Calculated properties

MgHgZnTe3 (space group Cm, No. 8)
functional: LDA
hole effective mass (harmonic mean over directions): 0.154 m_e

FeAlGe (space group P4/nmm, No. 129), (001) facet, 21.9 Å thick film
functional: HISS
vacuum work function: 3.9 eV

FeCo3Pd2 (space group P-3m1, No. 164), (10-10) facet, 6.8 Å thick film
functional: HSEsol
density of states N(E) averaged over approximately E_F ± 0.2 eV: 0.297 states/eV per atom
electron spin polarization in an energy window around E_F: -32.89 %
maximum atom-resolved spin moment: 3.218 μ_B

Ga2AlB2P5 (space group Cm)
functional: r²SCAN
average volume per atom: 17 Å3/atom

Sr2LaAg6, (10-10)-oriented film, thickness ≈ 14 Å, indexed as {11-20} in the underlying hexagonal cell
functional: HSE06
vacuum work function: 3.1 eV

Ta2NbWC3 (space group R3m), (11-20) surface, 6.2 Å film
functional: r2SCAN+SOC
remark: doubtful: it includes the strain energy of another functional's geometry
surface formation energy: 3.3 J/m2

V2W5Mo5 (space group C2/m), neutral Mo vacancy (site 3 of 3), 36-atom cell, from the pure elements
functional: HSE06
remark: doubtful: it includes the strain energy of another functional's geometry
energy of formation: 4.6 eV

RbSb (space group P2_12_12_1, No. 19)
functional: r2SCAN+rVV10
average volume per atom: 42 Å3/atom
experiment: volume 42.17 Å³/atom (diffraction)

Cd4ZnS4Te (space group R3m), Au substituting for Cd (site 4 of 4), 1 in 16
functional: HSE06
calculated widest DOS gap near the Fermi level E_F: 0.942 eV
calculated gap between the highest occupied and lowest unoccupied levels: 0.000 eV

Cu5Zn2Al (space group I4/mmm, No. 139), (100) facet, 5.6 Å thick film
functional: PBEsol
surface formation energy: 1.6 J/m2

K2ScSbTe4 (space group P2/m)
functional: HSE06
remark: doubtful
m_e*: 0.21 m_e

Li2PbF6 (space group P-31m, No. 162)
functional: PBEsol
second-order elastic constant C33: 98.38 GPa
second-order elastic constant C44: 43.19 GPa
isotropic Poisson ratio (VRH): 0.259
isotropic aggregate V_P: 4.290 km/s
aggregate shear-wave velocity V_S: 2.446 km/s
Debye temperature (elastic): 359.4 K

Ti2Ru (space group I4/mmm)
functional: r²SCAN
density of states N(E) averaged over approximately E_F ± 0.4 eV: 0.972 states/eV per atom

ordered Sr0.75Ca0.25Al2 (space group Cm, No. 8), neutral Al monovacancy (V(Al)) (site 2 of 4), 36-site supercell, all Δμ = 0 relative to the elemental phases
functional: PBEsol
energy of formation: 1.3 eV

Cs2Li2ZrSe4 (space group C222, No. 21), neutral Cs monovacancy (V(Cs)), 36-site supercell, all Δμ = 0 relative to the elemental phases
functional: PBEsol
energy of formation: 3.5 eV

CuSbS (space group Pnma, No. 62), (010) facet, 5.9 Å thick film
functional: r²SCAN
mean nearest-neighbour distance: 2.269 Å
distance between the top and bottom atomic planes of the slab: 4.225 Å
minimum interatomic distance: 2.150 Å